DFT results

[r²SCAN] MgNb6O16 in No. 1, temperature: 300: LTC in the direction of easiest heat flow at room temperature from the phonon Boltzmann equation at the r2SCAN level = 2.55 W/m·K, isotope-pure κph at room temperature, averaged over directions (BTE, r2SCAN) = 2.04 W/m·K, relative weight of four-phonon processes in the scattering of heat-conducting phonons at room temperature (r2SCAN Boltzmann transport) = 10.5 %, phonon MFP at 50% of cumulative κL at room temperature from the Boltzmann transport equation with r2SCAN = 12.4 nm, phononic thermal conductivity κph parallel to the crystallographic a axis at room temperature from the BTE at the r2SCAN level = 2.10 W/m·K, lattice thermal cond. κ_latt ∥ b (T = 300 K, r2SCAN, Boltzmann eq.) = 1.94 W/m·K
[r²SCAN] AlN, temperature: 300, grain: 20: LTC in the direction of easiest heat flow at room temperature from the phonon Boltzmann equation at the r2SCAN level = 349.21 W/m·K, isotope-pure κph at room temperature, averaged over directions (BTE, r2SCAN) = 336.96 W/m·K, relative weight of four-phonon processes in the scattering of heat-conducting phonons at room temperature (r2SCAN Boltzmann transport) = 2.1 %, phonon MFP at 50% of cumulative κL at room temperature from the Boltzmann transport equation with r2SCAN = 273.3 nm, phononic thermal conductivity κph parallel to the crystallographic a axis at room temperature from the BTE at the r2SCAN level = 349.21 W/m·K, lattice thermal cond. κ_latt ∥ b (T = 300 K, r2SCAN, Boltzmann eq.) = 349.21 W/m·K [observed: thermal conductivity = 180 W/(m K) (substrate ceramic)]
[r²SCAN] AgLiLu2Mg8S12 in No. 6: LTC in the direction of easiest heat flow at room temperature from the phonon Boltzmann equation at the r2SCAN level = 1.62 W/m·K
[r²SCAN] Li4NbO12Ta3 in No. 146: LTC in the direction of easiest heat flow at room temperature from the phonon Boltzmann equation at the r2SCAN level = 5.20 W/m·K
[r²SCAN] CsIrO6Ta in No. 74, temperature: 300 (remark: without scattering by spins): LTC in the direction of easiest heat flow at room temperature from the phonon Boltzmann equation at the r2SCAN level = 4.47 W/m·K, isotope-pure κph at room temperature, averaged over directions (BTE, r2SCAN) = 4.32 W/m·K, phononic thermal conductivity κph parallel to the crystallographic a axis at room temperature from the BTE at the r2SCAN level = 4.47 W/m·K, lattice thermal cond. κ_latt ∥ b (T = 300 K, r2SCAN, Boltzmann eq.) = 4.22 W/m·K, phonon thermal conductivity along the c axis at room temperature from r2SCAN Boltzmann transport calculations = 4.26 W/m·K
[r2SCAN+rVV10] AgCd2GaTe4 in No. 121, temperature: 300: LTC in the direction of easiest heat flow at room temperature from the phonon Boltzmann equation at the r2SCAN level = 2.10 W/m·K, isotope-pure κph at room temperature, averaged over directions (BTE, r2SCAN) = 2.07 W/m·K, relative weight of four-phonon processes in the scattering of heat-conducting phonons at room temperature (r2SCAN Boltzmann transport) = 28.2 %, phonon MFP at 50% of cumulative κL at room temperature from the Boltzmann transport equation with r2SCAN = 86.1 nm, phononic thermal conductivity κph parallel to the crystallographic a axis at room temperature from the BTE at the r2SCAN level = 2.04 W/m·K, lattice thermal cond. κ_latt ∥ b (T = 300 K, r2SCAN, Boltzmann eq.) = 2.04 W/m·K
[r²SCAN] Mg2Mo3O8 in No. 186, temperature: 300: LTC in the direction of easiest heat flow at room temperature from the phonon Boltzmann equation at the r2SCAN level = 22.47 W/m·K, isotope-pure κph at room temperature, averaged over directions (BTE, r2SCAN) = 19.98 W/m·K, relative weight of four-phonon processes in the scattering of heat-conducting phonons at room temperature (r2SCAN Boltzmann transport) = 1.8 %, phonon MFP at 50% of cumulative κL at room temperature from the Boltzmann transport equation with r2SCAN = 77.5 nm, phononic thermal conductivity κph parallel to the crystallographic a axis at room temperature from the BTE at the r2SCAN level = 22.47 W/m·K, lattice thermal cond. κ_latt ∥ b (T = 300 K, r2SCAN, Boltzmann eq.) = 22.47 W/m·K
[r2SCAN+rVV10] AgAlGeTe4 in I-4, temperature: 300: LTC in the direction of easiest heat flow at room temperature from the phonon Boltzmann equation at the r2SCAN level = 2.57 W/m·K, isotope-pure κph at room temperature, averaged over directions (BTE, r2SCAN) = 2.54 W/m·K, relative weight of four-phonon processes in the scattering of heat-conducting phonons at room temperature (r2SCAN Boltzmann transport) = 13.0 %, phonon MFP at 50% of cumulative κL at room temperature from the Boltzmann transport equation with r2SCAN = 62.8 nm, phononic thermal conductivity κph parallel to the crystallographic a axis at room temperature from the BTE at the r2SCAN level = 2.48 W/m·K, lattice thermal cond. κ_latt ∥ b (T = 300 K, r2SCAN, Boltzmann eq.) = 2.48 W/m·K
[r²SCAN] AlO3Rh in No. 12: LTC in the direction of easiest heat flow at room temperature from the phonon Boltzmann equation at the r2SCAN level = 92.48 W/m·K, ratio of lattice thermal conductivity to coefficient of linear thermal expansion at room temperature (r2SCAN) = 17.79 MW/m
[r²SCAN] wurtzite CdS in No. 186, temperature: 300: LTC in the direction of easiest heat flow at room temperature from the phonon Boltzmann equation at the r2SCAN level = 14.25 W/m·K, isotope-pure κph at room temperature, averaged over directions (BTE, r2SCAN) = 13.97 W/m·K, relative weight of four-phonon processes in the scattering of heat-conducting phonons at room temperature (r2SCAN Boltzmann transport) = 34.2 %, phonon MFP at 50% of cumulative κL at room temperature from the Boltzmann transport equation with r2SCAN = 132.6 nm, phononic thermal conductivity κph parallel to the crystallographic a axis at room temperature from the BTE at the r2SCAN level = 12.91 W/m·K, lattice thermal cond. κ_latt ∥ b (T = 300 K, r2SCAN, Boltzmann eq.) = 12.91 W/m·K [observed: thermal conductivity = 14 W/(m K) (greenockite, in the basal plane)]
[r²SCAN] K3NaO12Ta4 in No. 229, temperature: 300, grain: 20: LTC in the direction of easiest heat flow at room temperature from the phonon Boltzmann equation at the r2SCAN level = 6.53 W/m·K, isotope-pure κph at room temperature, averaged over directions (BTE, r2SCAN) = 6.58 W/m·K, relative weight of four-phonon processes in the scattering of heat-conducting phonons at room temperature (r2SCAN Boltzmann transport) = 24.0 %, phonon MFP at 50% of cumulative κL at room temperature from the Boltzmann transport equation with r2SCAN = 3.8 nm, phononic thermal conductivity κph parallel to the crystallographic a axis at room temperature from the BTE at the r2SCAN level = 6.53 W/m·K, lattice thermal cond. κ_latt ∥ b (T = 300 K, r2SCAN, Boltzmann eq.) = 6.53 W/m·K
[r²SCAN] Lu3YO6 in Ia-3, temperature: 300: LTC in the direction of easiest heat flow at room temperature from the phonon Boltzmann equation at the r2SCAN level = 12.72 W/m·K, isotope-pure κph at room temperature, averaged over directions (BTE, r2SCAN) = 12.76 W/m·K, relative weight of four-phonon processes in the scattering of heat-conducting phonons at room temperature (r2SCAN Boltzmann transport) = 2.0 %, phonon MFP at 50% of cumulative κL at room temperature from the Boltzmann transport equation with r2SCAN = 135.3 nm, phononic thermal conductivity κph parallel to the crystallographic a axis at room temperature from the BTE at the r2SCAN level = 12.72 W/m·K, lattice thermal cond. κ_latt ∥ b (T = 300 K, r2SCAN, Boltzmann eq.) = 12.72 W/m·K
[r2SCAN+rVV10] Ca5Sb2Te2 in No. 64: LTC in the direction of easiest heat flow at room temperature from the phonon Boltzmann equation at the r2SCAN level = 1.18 W/m·K
[r²SCAN] wurtzite GaN in P63mc, temperature: 300, grain: 20: LTC in the direction of easiest heat flow at room temperature from the phonon Boltzmann equation at the r2SCAN level = 232.16 W/m·K, isotope-pure κph at room temperature, averaged over directions (BTE, r2SCAN) = 314.76 W/m·K, relative weight of four-phonon processes in the scattering of heat-conducting phonons at room temperature (r2SCAN Boltzmann transport) = 5.7 %, phonon MFP at 50% of cumulative κL at room temperature from the Boltzmann transport equation with r2SCAN = 355.9 nm, phononic thermal conductivity κph parallel to the crystallographic a axis at room temperature from the BTE at the r2SCAN level = 229.74 W/m·K, lattice thermal cond. κ_latt ∥ b (T = 300 K, r2SCAN, Boltzmann eq.) = 229.74 W/m·K [observed: thermal conductivity = 2 W/(cm K), or 200 W/(m K) (single crystal, 1e+18 carriers per cm³, in the basal plane, 298 K, n-type, laser flash)]
[r2SCAN+rVV10] sphalerite-type CdSe, temperature: 300: LTC in the direction of easiest heat flow at room temperature from the phonon Boltzmann equation at the r2SCAN level = 7.03 W/m·K, isotope-pure κph at room temperature, averaged over directions (BTE, r2SCAN) = 7.27 W/m·K, relative weight of four-phonon processes in the scattering of heat-conducting phonons at room temperature (r2SCAN Boltzmann transport) = 42.0 %, phonon MFP at 50% of cumulative κL at room temperature from the Boltzmann transport equation with r2SCAN = 141.3 nm, phononic thermal conductivity κph parallel to the crystallographic a axis at room temperature from the BTE at the r2SCAN level = 7.03 W/m·K, lattice thermal cond. κ_latt ∥ b (T = 300 K, r2SCAN, Boltzmann eq.) = 7.03 W/m·K [observed: CdSe (hexagonal, point group 6mm, P63mc): thermal conductivity = 6.2 W/(m K) (single crystal, in the basal plane, 293 K)]
[r2SCAN+rVV10] wurtzite AsB, temperature: 300: LTC in the direction of easiest heat flow at room temperature from the phonon Boltzmann equation at the r2SCAN level = 1160.88 W/m·K, isotope-pure κph at room temperature, averaged over directions (BTE, r2SCAN) = 1226.07 W/m·K, relative weight of four-phonon processes in the scattering of heat-conducting phonons at room temperature (r2SCAN Boltzmann transport) = 24.2 %, phonon MFP at 50% of cumulative κL at room temperature from the Boltzmann transport equation with r2SCAN = 1022.6 nm, phononic thermal conductivity κph parallel to the crystallographic a axis at room temperature from the BTE at the r2SCAN level = 1160.88 W/m·K, lattice thermal cond. κ_latt ∥ b (T = 300 K, r2SCAN, Boltzmann eq.) = 1160.88 W/m·K [observed: AsB (F-43m): thermal conductivity = 2400 W/(m K) (295 K, nanosecond TDTR with no transducer)]
[r²SCAN] BeP2Si in No. 26, temperature: 300: LTC in the direction of easiest heat flow at room temperature from the phonon Boltzmann equation at the r2SCAN level = 136.19 W/m·K, isotope-pure κph at room temperature, averaged over directions (BTE, r2SCAN) = 113.04 W/m·K, relative weight of four-phonon processes in the scattering of heat-conducting phonons at room temperature (r2SCAN Boltzmann transport) = 5.1 %, phonon MFP at 50% of cumulative κL at room temperature from the Boltzmann transport equation with r2SCAN = 292.8 nm, phononic thermal conductivity κph parallel to the crystallographic a axis at room temperature from the BTE at the r2SCAN level = 136.19 W/m·K, lattice thermal cond. κ_latt ∥ b (T = 300 K, r2SCAN, Boltzmann eq.) = 98.15 W/m·K
[r2SCAN+rVV10] GePbSn2Te4 in No. 8, temperature: 300: LTC in the direction of easiest heat flow at room temperature from the phonon Boltzmann equation at the r2SCAN level = 1.19 W/m·K, isotope-pure κph at room temperature, averaged over directions (BTE, r2SCAN) = 1.00 W/m·K, relative weight of four-phonon processes in the scattering of heat-conducting phonons at room temperature (r2SCAN Boltzmann transport) = 13.3 %, phonon MFP at 50% of cumulative κL at room temperature from the Boltzmann transport equation with r2SCAN = 8.2 nm, phononic thermal conductivity κph parallel to the crystallographic a axis at room temperature from the BTE at the r2SCAN level = 0.79 W/m·K, lattice thermal cond. κ_latt ∥ b (T = 300 K, r2SCAN, Boltzmann eq.) = 1.19 W/m·K
[r²SCAN] chalcopyrite ZnGeP2 in I-42d, temperature: 300: LTC in the direction of easiest heat flow at room temperature from the phonon Boltzmann equation at the r2SCAN level = 41.37 W/m·K, isotope-pure κph at room temperature, averaged over directions (BTE, r2SCAN) = 44.91 W/m·K, relative weight of four-phonon processes in the scattering of heat-conducting phonons at room temperature (r2SCAN Boltzmann transport) = 8.8 %, phonon MFP at 50% of cumulative κL at room temperature from the Boltzmann transport equation with r2SCAN = 503.0 nm, phononic thermal conductivity κph parallel to the crystallographic a axis at room temperature from the BTE at the r2SCAN level = 41.37 W/m·K, lattice thermal cond. κ_latt ∥ b (T = 300 K, r2SCAN, Boltzmann eq.) = 41.37 W/m·K [observed: thermal conductivity = 35 W/(m K) (single crystal, in the basal plane)]
[r²SCAN] chalcopyrite BeN2Si in No. 122, temperature: 300: LTC in the direction of easiest heat flow at room temperature from the phonon Boltzmann equation at the r2SCAN level = 204.78 W/m·K, isotope-pure κph at room temperature, averaged over directions (BTE, r2SCAN) = 187.28 W/m·K, relative weight of four-phonon processes in the scattering of heat-conducting phonons at room temperature (r2SCAN Boltzmann transport) = 2.1 %, phonon MFP at 50% of cumulative κL at room temperature from the Boltzmann transport equation with r2SCAN = 178.5 nm, phononic thermal conductivity κph parallel to the crystallographic a axis at room temperature from the BTE at the r2SCAN level = 166.44 W/m·K, lattice thermal cond. κ_latt ∥ b (T = 300 K, r2SCAN, Boltzmann eq.) = 166.44 W/m·K
[r2SCAN+rVV10] AlGaIn2SiTe4 in No. 164: LTC in the direction of easiest heat flow at room temperature from the phonon Boltzmann equation at the r2SCAN level = 10.02 W/m·K
[r²SCAN] ZnBe2Se3 in Imm2, temperature: 300: LTC in the direction of easiest heat flow at room temperature from the phonon Boltzmann equation at the r2SCAN level = 28.64 W/m·K, isotope-pure κph at room temperature, averaged over directions (BTE, r2SCAN) = 26.43 W/m·K, relative weight of four-phonon processes in the scattering of heat-conducting phonons at room temperature (r2SCAN Boltzmann transport) = 6.4 %, phonon MFP at 50% of cumulative κL at room temperature from the Boltzmann transport equation with r2SCAN = 182.3 nm, phononic thermal conductivity κph parallel to the crystallographic a axis at room temperature from the BTE at the r2SCAN level = 20.91 W/m·K, lattice thermal cond. κ_latt ∥ b (T = 300 K, r2SCAN, Boltzmann eq.) = 28.64 W/m·K
[r²SCAN] C9MgSi9 in No. 156, temperature: 300: LTC in the direction of easiest heat flow at room temperature from the phonon Boltzmann equation at the r2SCAN level = 139.62 W/m·K, isotope-pure κph at room temperature, averaged over directions (BTE, r2SCAN) = 127.90 W/m·K, relative weight of four-phonon processes in the scattering of heat-conducting phonons at room temperature (r2SCAN Boltzmann transport) = 3.6 %, phonon MFP at 50% of cumulative κL at room temperature from the Boltzmann transport equation with r2SCAN = 99.2 nm, phononic thermal conductivity κph parallel to the crystallographic a axis at room temperature from the BTE at the r2SCAN level = 139.62 W/m·K, lattice thermal cond. κ_latt ∥ b (T = 300 K, r2SCAN, Boltzmann eq.) = 139.62 W/m·K
[r²SCAN] GaO3Sc in No. 185, temperature: 300: LTC in the direction of easiest heat flow at room temperature from the phonon Boltzmann equation at the r2SCAN level = 13.25 W/m·K, isotope-pure κph at room temperature, averaged over directions (BTE, r2SCAN) = 13.20 W/m·K, relative weight of four-phonon processes in the scattering of heat-conducting phonons at room temperature (r2SCAN Boltzmann transport) = 3.8 %, phonon MFP at 50% of cumulative κL at room temperature from the Boltzmann transport equation with r2SCAN = 58.0 nm, phononic thermal conductivity κph parallel to the crystallographic a axis at room temperature from the BTE at the r2SCAN level = 12.79 W/m·K, lattice thermal cond. κ_latt ∥ b (T = 300 K, r2SCAN, Boltzmann eq.) = 12.79 W/m·K
[r²SCAN] AgMo9NaSe11Tl2 in No. 2: LTC in the direction of easiest heat flow at room temperature from the phonon Boltzmann equation at the r2SCAN level = 0.36 W/m·K
[r2SCAN+rVV10] As2BaCe in No. 227, temperature: 300: LTC in the direction of easiest heat flow at room temperature from the phonon Boltzmann equation at the r2SCAN level = 6.91 W/m·K, isotope-pure κph at room temperature, averaged over directions (BTE, r2SCAN) = 6.95 W/m·K, relative weight of four-phonon processes in the scattering of heat-conducting phonons at room temperature (r2SCAN Boltzmann transport) = 8.0 %, phonon MFP at 50% of cumulative κL at room temperature from the Boltzmann transport equation with r2SCAN = 39.1 nm, phononic thermal conductivity κph parallel to the crystallographic a axis at room temperature from the BTE at the r2SCAN level = 6.91 W/m·K, lattice thermal cond. κ_latt ∥ b (T = 300 K, r2SCAN, Boltzmann eq.) = 6.91 W/m·K
[r2SCAN+rVV10] AlKSn5 in No. 1, temperature: 300: LTC in the direction of easiest heat flow at room temperature from the phonon Boltzmann equation at the r2SCAN level = 0.84 W/m·K, isotope-pure κph at room temperature, averaged over directions (BTE, r2SCAN) = 0.73 W/m·K, relative weight of four-phonon processes in the scattering of heat-conducting phonons at room temperature (r2SCAN Boltzmann transport) = 32.0 %, phonon MFP at 50% of cumulative κL at room temperature from the Boltzmann transport equation with r2SCAN = 11.5 nm, phononic thermal conductivity κph parallel to the crystallographic a axis at room temperature from the BTE at the r2SCAN level = 0.70 W/m·K, lattice thermal cond. κ_latt ∥ b (T = 300 K, r2SCAN, Boltzmann eq.) = 0.75 W/m·K
[r2SCAN+rVV10] Br2Pd in No. 58, temperature: 300: LTC in the direction of easiest heat flow at room temperature from the phonon Boltzmann equation at the r2SCAN level = 6.85 W/m·K, isotope-pure κph at room temperature, averaged over directions (BTE, r2SCAN) = 2.66 W/m·K, relative weight of four-phonon processes in the scattering of heat-conducting phonons at room temperature (r2SCAN Boltzmann transport) = 21.5 %, phonon MFP at 50% of cumulative κL at room temperature from the Boltzmann transport equation with r2SCAN = 10.3 nm, phononic thermal conductivity κph parallel to the crystallographic a axis at room temperature from the BTE at the r2SCAN level = 0.59 W/m·K, lattice thermal cond. κ_latt ∥ b (T = 300 K, r2SCAN, Boltzmann eq.) = 0.47 W/m·K
[r²SCAN] As4Ge3 in No. 62, temperature: 300: LTC in the direction of easiest heat flow at room temperature from the phonon Boltzmann equation at the r2SCAN level = 26.14 W/m·K, isotope-pure κph at room temperature, averaged over directions (BTE, r2SCAN) = 11.69 W/m·K, relative weight of four-phonon processes in the scattering of heat-conducting phonons at room temperature (r2SCAN Boltzmann transport) = 6.7 %, phonon MFP at 50% of cumulative κL at room temperature from the Boltzmann transport equation with r2SCAN = 95.2 nm, phononic thermal conductivity κph parallel to the crystallographic a axis at room temperature from the BTE at the r2SCAN level = 1.98 W/m·K, lattice thermal cond. κ_latt ∥ b (T = 300 K, r2SCAN, Boltzmann eq.) = 5.37 W/m·K
[r²SCAN] 27R-CSi: LTC in the direction of easiest heat flow at room temperature from the phonon Boltzmann equation at the r2SCAN level = 398.86 W/m·K
[r²SCAN] O8Pt2SnZn2 in No. 58, temperature: 300: LTC in the direction of easiest heat flow at room temperature from the phonon Boltzmann equation at the r2SCAN level = 29.10 W/m·K, isotope-pure κph at room temperature, averaged over directions (BTE, r2SCAN) = 16.04 W/m·K, relative weight of four-phonon processes in the scattering of heat-conducting phonons at room temperature (r2SCAN Boltzmann transport) = 9.0 %, phonon MFP at 50% of cumulative κL at room temperature from the Boltzmann transport equation with r2SCAN = 95.6 nm, phononic thermal conductivity κph parallel to the crystallographic a axis at room temperature from the BTE at the r2SCAN level = 7.64 W/m·K, lattice thermal cond. κ_latt ∥ b (T = 300 K, r2SCAN, Boltzmann eq.) = 10.47 W/m·K
[r²SCAN] Cs2Li2SnO4 in P-1, temperature: 300: LTC in the direction of easiest heat flow at room temperature from the phonon Boltzmann equation at the r2SCAN level = 0.98 W/m·K, isotope-pure κph at room temperature, averaged over directions (BTE, r2SCAN) = 0.87 W/m·K, relative weight of four-phonon processes in the scattering of heat-conducting phonons at room temperature (r2SCAN Boltzmann transport) = 15.0 %, phonon MFP at 50% of cumulative κL at room temperature from the Boltzmann transport equation with r2SCAN = 7.8 nm, phononic thermal conductivity κph parallel to the crystallographic a axis at room temperature from the BTE at the r2SCAN level = 0.93 W/m·K, lattice thermal cond. κ_latt ∥ b (T = 300 K, r2SCAN, Boltzmann eq.) = 0.86 W/m·K